Computed values

AgAlGeSe4 in I-4; DFT-r2SCAN; mean atomic volume 25.5 Å³/atom
GaTa2C MAX phase in P63/mmc, no. 194; r2SCAN, from the Fermi surface; mean intraband plasma frequency 4.98 eV
RbBa2GeO4F in I4/mcm; r2SCAN, of the electrons alone, at long wavelengths; birefringence δ 0.045; refraction index 1.771
SnTiO4 (4 1 1) in Pbca, no. 61; DFT-r2SCAN; E_surf 1.24 J/m²
Ge3As2P in C2/m, no. 12; Boltzmann equation in r2SCAN+rVV10; Wigner coherence term as a fraction of the total lattice thermal conductivity at 300 K (r2SCAN, Boltzmann transport) 0.36 %; lattice thermal conductivity anisotropy κ_max/κ_min at 300 K (dispersion-corrected r2SCAN) 14.2; lattice contribution to the thermal conductivity along the least conducting axis at 300 K, calculated by solving the BTE with the r²SCAN functional 2.38 W m⁻¹ K⁻¹; mean fractional phonon linewidth ⟨Γ/ω⟩ at T = 300 K from vdW-corrected r²SCAN 0.4 %; isotropic average of the lattice thermal conductivity tensor at 300 K (Boltzmann transport, r2SCAN meta-GGA) 16.78 W m⁻¹ K⁻¹
Zn4As2Br3 in Pa-3; DFT-r2SCAN; ρ_calc 5.05 g/cm^3; formation energy ΔE_cp relative to the most competing phases 12 meV per atom; cohesive energy E_c 2.36 eV atom⁻¹
Zr3ScC4 in Pm-3m, no. 221; G0W0@r2SCAN; hot-electron lifetime at 2 eV (G0W0) 17.6 fs; hot-electron inelastic mean free path at 2 eV calculated with G0W0 15.8 nm; hot-electron inelastic mean free path at 5 eV calculated with G0W0 2.5 nm; quasihole lifetime at 2 eV from one-shot GW 4.5 fs; inelastic mean free path (IMFP) of 2 eV holes from G₀W₀ 1.4 nm
ZnMgSrN2 in P3, no. 143; DFT-r2SCAN; bulk elastic modulus 111 GPa
NiMg11O12 in P4/mmm, no. 123; r2SCAN+U; ρ_calc 3.86 g/cm^3; formation energy ΔE_cp relative to the most competing phases 2 meV per atom
ZrSe2S in P21/m, no. 11, carriers: both; HSE06 with spin-orbit coupling where it matters; electron effective mass 0.30 m0
Tc3Mo3NaTe3Se3S2 in R3, no. 146; r2SCAN+rVV10; formation energy per atom -0.68 eV atom⁻¹
Sc8C3P4 in R-3m, no. 166; DFT-r2SCAN (remark: the magnetic order is undecided); largest atomic magnetic moment 0.04 Bohr magnetons; net magnetization 0.05 T; Fermi-level spin polarization magnitude 3 %
Zr6BeI12 in R-3, no. 148, element: Be; a learned potential, harmonic, on a structure that the potential relaxed and DFT didn't; MLIP-predicted lowest ω_opt(Γ) (< 0 if imaginary) 47 cm^-1; highest Γ-point phonon frequency without LO-TO splitting (machine-learning potential) 632 cm^-1; minimum phonon frequency over cell-doubling q-points with a machine-learned interatomic potential (negative values denote imaginary frequencies) 29 cm^-1; largest imaginary phonon frequency from a machine-learning potential (given as negative, 0 if none) 0 cm^-1; highest phonon frequency from a machine-learned interatomic potential 634 cm^-1; mean phonon frequency ⟨ω⟩ (MLIP) 143 cm^-1
ZnHgCuAgBr6 in C2, no. 5; DFT-r2SCAN; r2SCAN-calculated ε_inf 4.97
Y4Ba3O9 in R32, no. 155; DFT-r2SCAN; ρ_calc 5.55 g/cm^3; formation energy ΔE_cp relative to the most competing phases 24 meV per atom; cohesive energy E_c 6.47 eV atom⁻¹
RhLiGeO4 in Imma, no. 74; DFT-r2SCAN; magnetic moment 0.00 μB/atom
Os8Ga4Sn3Ge6 in C2/c; DFT-r2SCAN; magnetic moment 0.00 μB/atom
K6Mg3H4F8 in I-4m2; DD-RSH-CAM; calculated difference between the lowest direct and fundamental band gaps (E_dir − E_g) in DD-RSH-CAM 0.00 eV
beryllium tungstate in P-43m, no. 215; r2SCAN+U; magnetic moment 0.00 μB/atom
yttrium oxytelluride in I4/mmm, no. 139; DFT-r2SCAN (remark: without LO-TO splitting); highest Γ-point phonon frequency 515 cm^-1
IrNiMg2O6 in P21/c, no. 14; r2SCAN+DMFT at 600 K, paramagnetic, with an assumed rate for phonons (remark: with mostly assumed scattering); DMFT resistivity at 600 K 204 μΩ cm
Mo3HfAlO8 in P63mc, no. 186; r2SCAN+U; largest atomic magnetic moment 1.59 Bohr magnetons; net magnetization 0.00 T; E(lowest non-FM order) − E(FM) -213 meV per magnetic atom
Li6WNiAs4 in I222; r2SCAN+rVV10; magnetic moment 0.00 μB/atom
ZrNi3Y4O14 in Pmna, no. 53; r2SCAN+U; κ_ph,a (300 K, r2SCAN+U BTE) 4.03 W m⁻¹ K⁻¹; r2SCAN+U phonon thermal conductivity in the b direction at 300 K from the Boltzmann transport equation 3.12 W m⁻¹ K⁻¹; c-axis lattice thermal conductivity at 300 K from the Boltzmann transport equation with r2SCAN+U 4.04 W m⁻¹ K⁻¹; largest eigenvalue of κ_lat (r2SCAN+U, phonon BTE, T = 300 K) 4.04 W m⁻¹ K⁻¹; r2SCAN+U BTE phonon MFP at 50% thermal conductivity accumulation at 300 K 68.3 nm; κ_l,avg (300 K, isotopically pure, BTE, r²SCAN+U) 3.75 W m⁻¹ K⁻¹
Ruddlesden-Popper ZrBa2O4 in I4/mmm, no. 139; DFT-r2SCAN; r2SCAN-calculated ε_inf 4.15
Zr4N3 in P63/mmc, no. 194; DFT-PBEsol; mean atomic volume 13.6 Å³/atom
C10H17 in P-1, no. 2; HSE06+D3; calculated minimum direct band gap 3.57 eV; ρ_calc 1.09 g/cm^3; formation energy ΔE_cp relative to the most competing phases 76 meV per atom
thallium antimony sulfide in P-1, no. 2; DFT-HSE06; calculated minimum direct band gap 1.97 eV; calculated electronic band gap E_g with SOC included 1.79 eV
Rb3C6F2 in P-3m1, no. 164, pH: 7; a Pourbaix diagram (r2SCAN, with tabulated energies of ions and oxides); ΔG_pbx (pH 7, 0.2 V) 0.61 eV atom⁻¹; fraction of non-O, non-H atoms dissolved or released as gas at pH 7 and 0.2 V 100 %; volume ratio of oxygen-containing solid products to the parent phase at pH 7 and 0.2 V 0.0
LiNbO3-type ScFeO3 in R3c, no. 161; r2SCAN+U; mean atomic volume 10.9 Å³/atom
Be4MgS5 (1 0 -2) in P21, no. 4; r2SCAN+rVV10; ionization energy 6.99 eV
Hf4C3Br2 in P-3m1; DFT-r2SCAN; ρ_calc 10.07 g/cm^3; formation energy ΔE_cp relative to the most competing phases 12 meV per atom; cohesive energy E_c 6.89 eV atom⁻¹; density of states at the Fermi level 0.15 per eV per atom